Simulation summary

Measurements on CuO (C2/c) find a work function of 5.34 eV (photoemission). DFT-PBE gives a (101) slab of tetragonal CuO in P4_2/mmc (thickness t = 5.1 Å) a work function of 5.62 eV. DFT-PBEsol predicts that a (010) slab of orthorhombic VMnB2 in Amm2 (thickness t = 4.5 Å) (remark: doubtful) has a work function of 4.54 eV. r²SCAN+rVV10 predicts that a (100) film of WRuO4 (about 10 Å thick ({110} on the underlying tetragonal axes), with Se for the outermost O) has a work function of 4.68 eV. DFT (LDA) gives a (110) slab of rock salt MnO in Fm-3m (thickness t = 9.4 Å) (remark: not the ground state) a work function of 3.81 eV. DFT-PBE gives a neutral Nb vacancy in a sheet of NbS2 (36-atom cell) a work function of 6.11 eV. revTPSS predicts that a (11-20) slab of trigonal Pb2SnSe3 in P-3m1 (thickness t = 6.4 Å) has a work function of 4.01 eV. As measured, the (001) surface of Au (Fm-3m) has a work function of 5.47 eV (fcc, single crystal, (001) face). revPBE+D3(BJ) gives the (001) surface of Au in Fm-3m (10.3 Å film) a work function of 4.97 eV. DFT-PBEsol gives a (0001) slab of rhombohedral ordered W0.8Mo0.2 in R-3m (thickness t = 18.2 Å) a work function of 4.21 eV. DFT (LDA) predicts that a neutral V_Se center in a sheet of GeSSe (36-atom simulation cell, biaxially strained in-plane by -1%) (remark: doubtful) has a work function of 5.40 eV. PBE+D3(BJ) predicts that a sheet of Hf2VSe6 in C2/m (2 layers) has a work function of 5.43 eV. rev-vdW-DF2 gives a sheet of TaMoSe4 in Cm (1 layer) a work function of 5.61 eV. Experiment gives WN (phase not stated) a work function of 5 eV (capacitor top electrode material). DFT-PBEsol gives a (10-10) slab of hexagonal WN in P6_3/mmc (thickness t = 9.8 Å) a work function of 4.58 eV. PBE+D3(BJ) gives the (110) surface of CuSe2 in Pnnm (7.9 Å film) a work function of 5.08 eV. DFT-r2SCAN gives the (111) surface of NbCd3 in Pm-3m (9.8 Å film) a work function of 4.12 eV. DFT (LDA) gives a (11-20) slab of trigonal AuCu2 in P-3m1 (thickness t = 5.4 Å) a work function of 5.10 eV. DFT (LDA) predicts that an atomically thin sheet of monoclinic HfZrSe2Te2 in C2/m (2 layers thick) has a work function of 5.20 eV. Experimentally, the (110) surface of Ni (Fm-3m) has a work function of 5.04 eV (fcc, single crystal, (110) face, photoemission). DFT (LDA) gives the (110) surface of Ni in Fm-3m (7.3 Å film) a work function of 4.37 eV. As measured, C (graphene, P63/mmc) has a work function of 4.6 eV (monolayer). DFT-r2SCAN predicts that an atomically thin sheet of orthorhombic C in Fmmm (1L) has a work function of 4.27 eV. Experimentally, TiN (Fm-3m) has a work function of 4.6 eV. DFT-PBE gives a (001) slab of TiN (thickness t = 10.6 Å) a work function of 2.92 eV. DFT (LDA) predicts that a (001) slab of tetragonal TiNbN2 in I4_1/amd (thickness t = 8.6 Å) has a work function of 3.10 eV. PBE+D3(BJ) predicts that an atomically thin sheet of monoclinic GaNbS2Se2 in Pm (2 layers thick) (remark: doubtful) has a work function of 5.44 eV. DFT-PBEsol predicts that a (100) slab of orthorhombic Si2CGe in Pmn2_1 (thickness t = 5.1 Å) has a work function of 4.86 eV. PBEsol+D3(BJ) predicts that a (010) slab of orthorhombic Pb3GeSn2 in Imm2 (thickness t = 7.0 Å) has a work function of 4.37 eV. rev-vdW-DF2 predicts that the (010) surface of AuCuSn2 in Pnnm (3.6 Å film) has a work function of 4.45 eV.